Computed values

Compound; Space group; Case; Functional; Remark; Result; experiment
ZrRuFeSn; F-43m; (110) surface, 4.4 Å film; r2SCAN meta-GGA; -; calculated band gap 0.0 eV; -
LaCrAs2; R-3m; (11-20) surface, 6.0 Å film; HSEsol; -; calculated band gap 0.0 eV; -
ordered Mg0.25Cd0.25Zn0.5Se; Cm; (010) facet, t_film = 10.3 Å; DFT-LDA; -; calculated band gap 1.6 eV; -
ordered Hf0.25Ti0.75O2; C222; O(i)⁰, supercell size: 36 atoms, reference: pure elements; r2SCAN meta-GGA; -; formation energy 1.2 eV; -
ordered Mg0.25Zn0.75S0.75Te0.25; Pm; v(S)⁰ (site 3 of 3), 32-atom supercell; r2SCAN meta-GGA; -; "calculated widest gap near the Fermi level 1.442 eV; calculated gap between filled and empty levels 1.442 eV"; -
Sr2Cu3Se2O2; I4/mmm; v(Cu)⁰ (4-fold site), supercell size: 36 atoms, reference: pure elements; HSE06 hybrid DFT; doubtful: it includes the strain energy of another functional's geometry; formation energy 0.6 eV; -
Lu3ScC2F4; Cm; -; HSE06 hybrid DFT; -; calculated band gap 2.0 eV; -
Pt2Cu; P3m1; Mn(Cu) (next to 3 Cu and 9 Pt), 1-in-12 replacement; HSE06 hybrid DFT; doubtful: it includes the strain energy of another functional's geometry; substitution energy -1.3 eV; -
Y2ZrSb3; I4/mmm; -; SOGGA; -; density of states within about 0.2 eV of the Fermi level 0.382 states/eV per atom; -
Ti3Ni2Si4; C2/m; (001) facet, t_film = 13.6 Å; r2SCAN+rVV10; -; work function 3.9 eV; -
Ga4N3As; Cm; (010) facet, t_film = 5.0 Å; HSE06 hybrid DFT; -; calculated smallest direct gap 1.826 eV; -
BaMnNiP2; I-4m2; -; DFT (PBEsol); -; bulk modulus 96 GPa; -
Ta2Ni3Al; P6_3/mmc; (10-10) facet, t_film = 8.4 Å; r2SCAN meta-GGA; -; calculated band gap 0.0 eV; -
YCu2Ga2; Fmmm; -; MS0; -; volume 17 Å³ per atom; -
LaNbO4; I41/a; -; M06-SX; -; "calculated widest gap near the Fermi level 6.480 eV; calculated gap between filled and empty levels 6.480 eV"; LaNbO4 (C2/c): optical gap = 4.35 eV (from a fit that allows for excitons, at an unstated temperature, by diffuse reflectance, on a powder)
Ti2GaGe3; Amm2; (110) facet, t_film = 7.7 Å; r2SCAN meta-GGA; -; surface energy 1.3 J/m²; -